With DFT (PBEsol), we obtain for cubic Ru3Ba4LiO12 (Im-3m) (remark: not the ground state) a unit-cell parameter a of 7.959 Å.
Calculations on CrCo3S4 (P-43m) with DFT (r2SCAN) yield a unit-cell parameter a of 5.082 Å, a crystal density of 4.517 g/cm3, an avg. NN distance r_NN of 2.164 Å and a mean bond length at the Co site for 4-fold coordination of 2.185 Å.
With AM05, we obtain for monoclinic Al4AgMgBa2 (C2/m) a D(E) averaged from about 0.4 eV below to about 0.4 eV above E_F of 0.688 states/eV per atom.
With r2SCAN+rVV10, we obtain for Bi substituting for Ru in LaRuSbO6 (P312) (1 in 6) a net spin magnetization integrated over the cell of 11 μ_B and a maximum spin magnetic moment on a single atom of 1.472 μ_B.
With DFT (PBEsol), we obtain for Zn-site Hg in tetragonal ZnCu2Sc3 (P4/mmm) (on 1 of 4 sublattice sites) a substitution energy E_sub of -0.29 eV.
With DFT (r2SCAN), we obtain for a neutral missing Al atom in cubic AlB3N4 (P-43m) (periodic cell with 64 atoms) a net spin magnetization integrated over the cell of 3 μ_B.
With PET-MAD-S 1.6 (machine-learned potential), we obtain for ThCr2Si2-type Rh2BaAs2 (I4/mmm) an atomic volume of 21.5 Å3/atom.
With mBEEF, we obtain for a neutral Mg-on-Bi antisite in hexagonal Bi2AuMg6 (P-62m) (periodic cell with 27 atoms) a D(E) averaged from about 0.4 eV below to about 0.4 eV above E_F of 0.304 states/eV per atom.
Calculations on Bi-site Y (site 1 of 2) in rhombohedral BiBaO3 (on 1 of 6 sublattice sites) with DFT (PBEsol) yield a D(E) averaged from about 0.4 eV below to about 0.4 eV above E_F of 0.039 states/eV per atom.
With hybrid DFT (HSE06), we obtain for vanadium-site Sn in rhombohedral V2Sr3O8 (R-3m) (x_Sn = 25%) a calculated widest gap in the density of states around E_F of 3.809 eV and a net spin magnetization integrated over the cell of 1 μ_B. Measurements on undoped V2Sr3O8 (R-3m) find a band gap of 3.75 eV (powder, UV-vis diffuse reflectance).
Calculations on the (11-20) face of trigonal Zn2AgAu2Sr (P-3m1) (8.9 Å slab) with DFT (PBEsol) yield a workfunction of 3.86 eV.
With N12, we obtain for In substituting for Cu in Cu2ZnSnSe4 (I-42m) (1 in 10) (remark: doubtful) a substitution energy E_sub of 0.49 eV.
Calculations on Si-site Se in wurtz-stannite Cu2MgSiS4 (on 1 of 4 sublattice sites) with B1WC yield a calculated widest gap in the density of states around E_F of 1.805 eV and a calculated energy gap between occupied and unoccupied states of 1.805 eV. In experiments on undoped Cu2MgSiS4 (orthorhombic, Pmn21), the band gap is 3.2 eV.
With hybrid DFT (HSE06), we obtain for a neutral As-on-C antisite (next to 6 Nb) in trigonal NbZrCAs (P-3m1) (32 atoms per supercell, pure elements as reference) (remark: doubtful: it includes the strain energy of another functional's geometry) a formation energy E_f of 1.35 eV.
Calculations on orthorhombic IrV5 (Cmmm) with DFT (r2SCAN) yield a unit-cell parameter a of 4.297 Å, a lattice parameter b of 12.52 Å, a cell parameter along the c axis of 2.955 Å, a crystal density of 9.342 g/cm3, an avg. NN distance r_NN of 2.540 Å and a closest atom–atom distance of 2.524 Å.
Calculations on a neutral Pt-on-Ga antisite (next to 1 Ga and 3 Pt) in triclinic Ga3PtY3 (P-1) (periodic cell with 28 atoms) with hybrid DFT (HSE06) yield a D(E) averaged from about 0.4 eV below to about 0.4 eV above E_F of 0.478 states/eV per atom.
Calculations on Cu-site Ir in auricupride (Cu3Au) (on 1 of 24 sublattice sites) with DFT (r2SCAN) (remark: doubtful) yield a substitution energy E_sub of 0.69 eV.
Calculations on the (100) face of tetragonal CoCu2Sr2O2S2 (I4/mmm) (3.8 Å slab) with DFT (r2SCAN) yield a surface energy σ of 0.74 J/m^2.
With PBEsol+DMFT, we obtain for L12 CrPt3 (Pm-3m) a highest long-lived on-site d-electron moment in the paramagnetic (PM) phase of 3.504 μ_B and a maximum instantaneous local moment of a d shell of 3.754 μ_B.
Calculations on the (100) face of tetragonal HgCd2S2Te (I-4m2) (8.6 Å slab) with r2SCAN+D4 yield a calculated lowest direct band-gap energy E_dir of 1.175 eV.
With r2SCAN+rVV10, we obtain for the (110) surface of Fe5CoNi4 (P4/m) (7.9 Å film) a D(E) averaged from about 0.2 eV below to about 0.2 eV above E_F of 0.778 states/eV per atom, a DOS spin polarization near E_F of -57.92 % and a maximum spin magnetic moment on a single atom of 3.252 μ_B.
Calculations on a neutral Te-on-W antisite in WMoSe3Te (P-6m2) (48-atom cell) with hybrid DFT (HSE06) (remark: doubtful: a hybrid seldom loses a moment, so this one has probably kept a false state from its start) yield a calculated energy gap between occupied and unoccupied states of 0.119 eV, a net spin magnetization integrated over the cell of 0.000 μ_B and a maximum spin magnetic moment on a single atom of 0.005 μ_B.
With HSE12s, we obtain for the (010) face of triclinic Sc5SeS5 (P-1) (10.9 Å slab) a workfunction of 3.26 eV.
With DFT (r2SCAN), we obtain for As-site Te in monoclinic Al6N3P2As (Pm) (on 1 of 4 sublattice sites) a substitution energy E_sub of 1.61 eV.
Calculations on the (10-10) surface of Y3Au2Ag3 (P-62m) (19.1 Å film) with hybrid DFT (HSE06) yield a workfunction of 3.37 eV.
With HISS, we obtain for the (100) face of monoclinic Pd8SbSe2 (C2/m) (7.0 Å slab) a calculated E_gap of 0.00 eV.
With hybrid DFT (HSE06), we obtain for the (001) face of cubic ordered Si0.5Sn0.5 (I2_13) (film thickness: 7.1 Å, termination: H) (remark: doubtful: it includes the strain energy of another functional's geometry) a surface energy γ relative to the bulk crystal and gas-phase H2 of -0.054 J/m^2.
With MACE-MPA-0 (machine-learned potential), we obtain for tetragonal Al5Pd4Co (P4/mmm) a C44 of 83.47 GPa, a VRH Poisson's ratio of 0.353, a polycrystalline longitudinal sound velocity of 5.548 km s⁻¹, an isotropic aggregate V_S of 2.647 km s⁻¹ and a θ_D from the mean sound velocity of 369.7 K.
Calculations on orthorhombic RuTiSi (Pnma) with r2SCAN+D3(BJ)-ATM yield a D(E) averaged from about 0.4 eV below to about 0.4 eV above E_F of 0.442 states/eV per atom.
With DFT (r2SCAN), we obtain for a neutral missing Cd atom in tetragonal CdSiAs2 (P-4m2) (32 atoms per supercell, pure elements as reference) a formation energy E_f of 1.01 eV.
Calculations on a neutral In interstitial in cubic In7Ir3 (Im-3m) (periodic cell with 40 atoms) with r2SCAN+rVV10 yield a calculated energy gap between occupied and unoccupied states of 0.000 eV.
Calculations on monoclinic In5Ag12Au2 (C2/m) with hybrid DFT (HSE06) yield a calculated E_gap of 0.00 eV.